DFT results

We ran G0W0@r2SCAN, with the vacuum from r2SCAN on the Nb12O44Sn7(010) surface (P-1, No. 2) and found that its ionisation energy by G0W0 is 9.24 eV and its electron affinity by G0W0 is 4.75 eV.
We ran r2SCAN+rVV10 on the (102) surface of MgGa2Te4 (I-4) and found that its surface energy is 0.51 J/m².
When Mg6Cd2S7Cl2 (Immm) is calculated with HSE06, the calculated least direct gap is 3.35 eV and the calculated band gap with spin-orbit coupling is 3.14 eV.
We ran r2SCAN on the B3N4Si(0001) surface (R-3m, No. 166) and found that its surface energy is 0.06 J/m².
We ran r2SCAN on a neutral vacant sulfur site in Ca9Ge2S8 (Cm, No. 8) and found that its change of the net moment by a vacancy is 0.00 μB.
When Ta8CoPt7Ga8 (F-43m) is calculated with r2SCAN, the density is 13.31 g/cm³, the energy above competing phases is 33 meV/atom, the cohesive energy is 6.07 eV/atom and the states at Fermi level is 0.49 per eV per atom.
When C6Hg3Ti7 (P-3m1, No. 164) is calculated with r2SCAN, the volume is 12.7 Å³ per atom.
When As2Au2Ca2Tb (R-3m, No. 166) is calculated with r2SCAN, the volume is 25.8 Å³ per atom.
When BiH2InO4 (Cm, No. 8) is calculated with r2SCAN+rVV10, the volume is 12.5 Å³ per atom.
When the HfMg2Se8Sn2(100) surface (P212121, No. 19) is calculated with r2SCAN+rVV10, the surface energy is 0.35 J/m².
When AcAl2 (P6/mmm, No. 191) is calculated with PBEsol, the net magnetic moment is 0.00 μB per atom.
We ran r2SCAN on Al8H8Mo3N16Nb (P-3m1, No. 164) and found that its net magnetic moment is 0.00 μB per atom.
When GeO6PdTe (P312, No. 149) is calculated with r2SCAN, the formation energy is -1.12 eV per atom.
We ran r2SCAN on ScGeV2N2 (P63/mmc) and found that its shear modulus is 110 GPa and its Young's modulus is 272 GPa.
We ran r2SCAN on MgNi2 (Fd-3m, No. 227) and found that its bulk modulus is 139 GPa.
When ordered In0.5Ga0.5N (Pna21, No. 33) is calculated with r2SCAN+rVV10, the formation energy is -0.42 eV per atom.
We ran r2SCAN on Gd2O7Zr2 (Fd-3m, No. 227) and found that its shear modulus is 95 GPa and its Young's modulus is 242 GPa. Experiment gives it a shear modulus of 92 GPa (ultrasonic pulse-echo) and a Young's modulus of 236 GPa (ultrasonic pulse-echo).
We ran r2SCAN on Al3BC (P63/mmc, No. 194) and found that its formation energy is -0.03 eV per atom.
We ran r2SCAN on Co3Ni2Te8 (P-3m1, No. 164) and found that its shear modulus is 35 GPa and its Young's modulus is 89 GPa.
When CsRbAg2PdTe3 (P21/m) is calculated with r2SCAN, the density is 5.97 g/cm³, the energy above competing phases is 90 meV/atom, the cohesive energy is 2.87 eV/atom and the states at Fermi level is 0.33 per eV per atom.
We ran r2SCAN+rVV10 on AsLiN2 (I-42d, No. 122) and found that its shear modulus is 71 GPa and its Young's modulus is 177 GPa.
We ran r2SCAN on the Al2K2O9Sb2(10-12) surface (P-3c1, No. 165) and found that its ionization potential is 4.99 eV.
We ran r2SCAN+rVV10 on Cd15Hg11Se6Te20 (R3m, No. 160) and found that its volume is 34.1 Å³ per atom.
When GePtTe (P213, No. 198) is calculated with r2SCAN, the volume is 20.8 Å³ per atom.
We ran HSE06, as a correction to r2SCAN on the (001) surface of Ac2Se3 (I-42d) and found that its ionisation energy by HSE06 is 5.00 eV and its electron affinity by HSE06 is 2.31 eV.
When Cl2InLi3Se2 (P-4m2, No. 115) is calculated with HSE06, the calculated least direct gap is 3.13 eV and the calculated band gap with spin-orbit coupling is 3.01 eV.
When CGe7In8O28 (Pm, No. 6) is calculated with r2SCAN, the volume is 12.5 Å³ per atom.
We ran r2SCAN on Co3N4Si (Pmn21, No. 31) and found that its largest atomic moment is 2.15 μB, its magnetisation is 0.00 T and its size of the spin polarisation at Fermi level is 0.00 %.
When AlAs4Cs4Nb (I222, No. 23) is calculated with r2SCAN+rVV10, the volume is 36.2 Å³ per atom.
We ran r2SCAN+rVV10 on CsRbS4 (I-42d) and found that its hole self-trapping energy is 0.60 eV and its depth of the self-trapped hole's level is 1.46 eV.
When the AlLiMo2N4(101) surface (Pnnm, No. 58) is calculated with r2SCAN, the surface energy is 2.63 J/m².
When DyNi4Si (Cmmm, No. 65) is calculated with r2SCAN, the bulk modulus is 172 GPa.